Q: What does PET-OMat-S+D3(BJ) (machine-learned potential) give for triclinic Cl7 Fe1 W1 (P1, triclinic)?
A: The Hill-averaged shear modulus GH is 8.47 GPa, the aggregate Young's modulus Y (VRH) is 21.11 GPa and the Voigt-Reuss-Hill Poisson ratio ν_VRH is 0.247.

Q: What does SevenNet-l3i5 (machine-learned potential) give for rhombohedral Co4 Cu1 Ga2 Ni1 (R-3m, rhombohedral)?
A: The formation energy is -0.09 eV atom⁻¹.

Task: estimate the PET-OMat-S (machine-learned potential) result for tetragonal Fe2 Ga5 In1 Y8 (I4/mmm, tetragonal).
Answer: atomic volume 22.5 A^3/atom

Task: estimate the SCAN+rVV10 result for hexagonal Hf2 In1 P1 (P6_3/mmc, hexagonal) (+0.75% (0001) biaxial strain).
Answer: computed energy gap 0.00 eV

Task: estimate the PET-OMAD-S (machine-learned potential) result for tetragonal Ag8 Al1 (I4/mmm, tetragonal).
Answer: Hill-averaged shear modulus GH 38.40 GPa, aggregate Young's modulus Y (VRH) 103.6 GPa, elastic stiffness constant C11 174.4 GPa, elastic stiffness constant C12 71.29 GPa, elastic stiffness constant C13 96.93 GPa and elastic stiffness constant C33 146.3 GPa

Task: estimate the HSE06 hybrid DFT result for Fe3Al2Ga (P-3m1) (remark: doubtful: it includes the strain energy of another functional's geometry).
Answer: formation energy 0.10 eV atom⁻¹

Task: estimate the r2SCAN meta-GGA result for orthorhombic Au4 Hg3 (Immm, orthorhombic).
Answer: atomic volume 19.3 A^3/atom

Task: estimate the AM05 result for tetragonal Ag1 Cd2 In1 Se4 (I-42m, tetragonal) (remark: without LO-TO splitting).
Answer: top zone-centre optical mode 205 cm^-1

Task: estimate the DFT-LDA result for CoCu3 (Pm-3m) (spins parallel).
Answer: magnetic moment per atom 0.29 Bohr magnetons per atom

Task: estimate the r2SCAN meta-GGA result for trigonal S2 Se1 Te1 Zn4 (P3m1, trigonal) (+2% strain applied along the [0001] axis).
Answer: a 3.968 angstrom, c-axis lattice parameter 26.71 angstrom, D_calc 4.854 g/cm^3, average nearest-neighbor distance 2.407 angstrom, minimum first-shell coordination distance d_min of S 2.340 angstrom and maximum distance from S to its first-shell neighbors 2.407 angstrom

Task: estimate the DFT (PBEsol) result for V5CrFe4 (P4/mmm) (remark: doubtful).
Answer: elastic stiffness constant C44 77.09 GPa, Voigt-Reuss-Hill Poisson ratio ν_VRH 0.355, polycrystalline longitudinal sound velocity 6.720 km s⁻¹, polycrystalline transverse sound velocity 3.187 km s⁻¹ and Debye temperature from elastic wave velocities 473.1 K

Q: What does SevenNet-l3i5 (machine-learned potential) give for tetragonal Ir5 Ni4 (I4/mmm, tetragonal)?
A: The elastic stiffness constant C44 is 146.9 GPa, the Voigt-Reuss-Hill Poisson ratio ν_VRH is 0.316, the polycrystalline longitudinal sound velocity is 4.792 km s⁻¹, the polycrystalline transverse sound velocity is 2.485 km s⁻¹ and the Debye temperature from elastic wave velocities is 351.4 K.

Q: What does DFT (PBEsol) give for rhombohedral Mn3 O6 W1 (R-3, rhombohedral) (-1.5% strain applied along the [11-20] axis) (remark: not the ground state; doubtful: the gap is so narrow that the bands may be inverted)?
A: The hole eff. mass (directional harmonic avg.) is 1.812 m₀.

Q: What does HSE06 hybrid DFT give for trigonal Mg1 S3 Te1 Zn3 (P3m1, trigonal)?
A: The computed energy gap is 1.33 eV.

Q: What does DFT (PBEsol) give for trigonal Ga1 Ge1 V1 (P3_112, trigonal)?
A: The computed energy gap is 0.00 eV.

Q: What does HSE06 hybrid DFT give for rhombohedral B2 Ca1 Ge1 O6 (R-3, rhombohedral)?
A: The atomic volume is 10.1 A^3/atom.

Task: estimate the HSE06 hybrid DFT result for triclinic Br2 Cu1 Fe1 I2 (P1, triclinic) (+1% (010) biaxial strain).
Answer: computed energy gap 2.03 eV

Q: What does HSE06 hybrid DFT give for tetragonal Cd1 Se4 Sn1 Zn1 (I-4, tetragonal)?
A: The computed energy gap is 1.85 eV.

Q: What does r2SCAN meta-GGA give for cubic LaAlO3 (Pm-3m) (+2% biaxial strain in the (001) plane, other dimensions held)?
A: The computed energy gap is 3.74 eV.
Experiment gives unstrained LaAlO3 (R-3c) a band gap of 5.6 eV (single crystal, optical measurement).

Q: What does SevenNet-l3i5 (machine-learned potential) give for cubic Cu6 Lu1 O8 (Fm-3m, cubic)?
A: The bulk modulus B is 140 GPa.

Task: estimate the DFT-LDA result for rhombohedral S2 Sb2 Se1 (R3m, rhombohedral).
Answer: atomic volume 23.4 A^3/atom

Task: estimate the HSE06 hybrid DFT result for hexagonal close-packed lithium metal.
Answer: atomic volume 20.5 A^3/atom
Measurements on Li (P63/mmc) find a volume of 21.34 Å³/atom (78 K, diffraction).

Q: What does r2SCAN meta-GGA give for cubic tin disulfide (SnS2) (Fd-3m, cubic) (at 1 GPa)?
A: The electron effective mass is 0.41 m₀.

Q: What does RS-DDH give for tetragonal Ca4 O10 Zr3 (I4/mmm, tetragonal)?
A: The computed energy gap is 5.51 eV.

Task: estimate the MACE-MPA-0 (machine-learned potential) result for trigonal Ag2 Cu7 (P-31m, trigonal) ([0001], [1-100] shear strain component = +1.5%).
Answer: energy relative to the unstrained structure 0.343 meV per atom and tangential stress 0.542 GPa

Task: estimate the WC result for orthorhombic Co6 Fe5 Ga1 (Cmmm, orthorhombic).
Answer: electronic DOS in a window of about ±0.4 eV centered on the Fermi energy 0.778 states/eV per atom, spin polarisation near the Fermi level -57.47 % and maximum local spin moment 2.741 Bohr magnetons

Q: What does rVV10 give for SiSb (R3m)?
A: The atomic volume is 29.1 A^3/atom.

Q: What does DFT-LDA give for orthorhombic carbon disulfide (CS2) (Pbcn, orthorhombic)?
A: The computed minimum direct band gap is 3.216 eV.

Task: estimate the DFT-LDA result for Li3SbS3 (R-3) (+2% biaxial strain in the (0001) plane).
Answer: electron effective mass 0.89 m₀

Task: estimate the HSE06 hybrid DFT result for tetragonal Bi4 Lu5 Sb1 (I4/m, tetragonal).
Answer: computed energy gap 0.00 eV

Task: estimate the r2SCAN meta-GGA result for monoclinic As2 Ga1 In3 N1 P1 (Cm, monoclinic).
Answer: computed energy gap 0.00 eV

Task: estimate the r2SCAN meta-GGA result for monoclinic ordered Al0.75Ga0.25O (C2, monoclinic) (+2% (001) biaxial strain).
Answer: median of the optical transition energies 7.176 eV, energy relative to the unstrained structure 9.570 meV per atom and average in-plane stress (tensile positive) 5.990 GPa